Task: estimate the HSE06 hybrid DFT result for PtS (P42/mmc).
Answer: theoretical least direct gap 1.78 eV and theoretical band gap with spin-orbit coupling 1.46 eV
Measurements on PtS (P42/mmc) find an optical gap of 0.8 eV (300 K, direct) and an optical gap of 1.4 eV (at an unstated temperature, by diffuse reflectance).

Task: estimate the HSE06+D3 result for WS₂ (R3m).
Answer: theoretical least direct gap 2.50 eV, theoretical band gap with spin-orbit coupling 1.18 eV, density 8.21 g/cm³ and energy above competing phases -910 meV/atom
As measured, WS2 (R3m) has a smallest direct gap of 2.06 eV (3R, 77 K, A exciton transition energy, exciton binding not added), an optical gap of 2.07 eV (3R) and a density of 7.73 g/cm³ (3R).

Q: What does HSE06 hybrid DFT give for TaTlO₃ (Fd3̄m)?
A: The theoretical least direct gap is 1.98 eV, the theoretical band gap with spin-orbit coupling is 0.93 eV, the density is 9.50 g/cm³ and the energy above competing phases is -49 meV/atom.

Task: estimate the HSE06 hybrid DFT result for YAlBr6 (C2/c).
Answer: theoretical least direct gap 4.54 eV

Task: estimate the HSE06 hybrid DFT result for Y2Zn2S5 (P-4m2).
Answer: theoretical least direct gap 1.68 eV

Q: What does r2SCAN+rVV10 give for Ra₂P₂S₆ (P31m) (no spin)?
A: The theoretical least direct gap is 2.54 eV.

Task: estimate the HSE06 hybrid DFT result for Sn₂GeS₃ (Pnma).
Answer: theoretical least direct gap 1.40 eV and theoretical band gap with spin-orbit coupling 1.21 eV

Task: estimate the HSE06 hybrid DFT result for AlTaO4 (C2/m).
Answer: theoretical least direct gap 6.11 eV and theoretical band gap with spin-orbit coupling 5.78 eV

Q: What does r2SCAN meta-GGA give for YLaTeO₆ (P2₁2₁2₁) (no spin)?
A: The theoretical least direct gap is 4.05 eV.

Task: estimate the HSE06 hybrid DFT result for CoGaB₂O₆ (R3̄).
Answer: theoretical least direct gap 4.33 eV

Q: What does HSE06 hybrid DFT give for InAlP2 (Pna21)?
A: The theoretical least direct gap is 2.53 eV and the theoretical band gap with spin-orbit coupling is 2.49 eV.
In the lab, Al0.5In0.5P (alloy, F-43m) shows a smallest direct gap of 2.61 eV (film, 6e+17 carriers per cm³, p-type cladding layer in laser structure, photoreflectance) and a smallest direct gap of 2.69 eV (film, 5 K).

Task: estimate the HSE06 hybrid DFT result for CrLu₂O₆ (I4̄2m).
Answer: theoretical least direct gap 3.84 eV

Task: estimate the HSE06 hybrid DFT result for Zn₂SrN₂ (P6₃/mmc).
Answer: theoretical least direct gap 1.43 eV, theoretical band gap with spin-orbit coupling 1.43 eV, density 6.10 g/cm³ and energy above competing phases 32 meV/atom
In experiments on Zn2SrN2 (P-3m1), the band gap is 1.6 eV (powder).

Q: What does HSE06 hybrid DFT give for Li2Mg2GeTe (R-3m)?
A: The theoretical least direct gap is 1.77 eV and the theoretical band gap with spin-orbit coupling is 0.98 eV.

Q: What does HSE06 hybrid DFT give for AlZnCuK₂Te₄ (I222)?
A: The theoretical least direct gap is 2.58 eV.

Task: estimate the HSE06 hybrid DFT result for Zn₂Cu₂Ge₃I₁₂ (P1̄).
Answer: theoretical least direct gap 2.65 eV and theoretical band gap with spin-orbit coupling 2.39 eV

Task: estimate the HSE06 hybrid DFT result for ordered BaHf₀.₅Zr₀.₅O₃ (Fm3̄m).
Answer: theoretical least direct gap 4.91 eV and theoretical band gap with spin-orbit coupling 4.86 eV

Task: estimate the r2SCAN+rVV10 result for tetragonal GeS2 (I-42d).
Answer: theoretical least direct gap 3.10 eV

Q: What does HSE06 hybrid DFT give for Na₃VS₃O₁₂ (R3c)?
A: The theoretical least direct gap is 3.38 eV.

Task: estimate the r2SCAN meta-GGA result for KBaScWO6 (P3m1).
Answer: theoretical least direct gap 2.71 eV

Q: What does HSE06 hybrid DFT give for SrS₂ (Pa3̄)?
A: The theoretical least direct gap is 3.65 eV and the theoretical band gap with spin-orbit coupling is 3.57 eV.
When SrS2 (C2/c) is measured, the band gap is 2.47 eV (nanostructure, diffuse reflectance).

Task: estimate the HSE06 hybrid DFT result for TiHf₂O₆ (P2₁/c).
Answer: theoretical least direct gap 4.85 eV and theoretical band gap with spin-orbit coupling 4.80 eV

Task: estimate the HSE06 hybrid DFT result for BC₁₈OF₁₅ (P1̄).
Answer: theoretical least direct gap 4.21 eV

Q: What does HSE06 hybrid DFT give for WCu₄Ca₃O₈ (R3̄m)?
A: The theoretical least direct gap is 2.35 eV, the theoretical band gap with spin-orbit coupling is 2.16 eV, the density is 4.91 g/cm³ and the energy above competing phases is 84 meV/atom.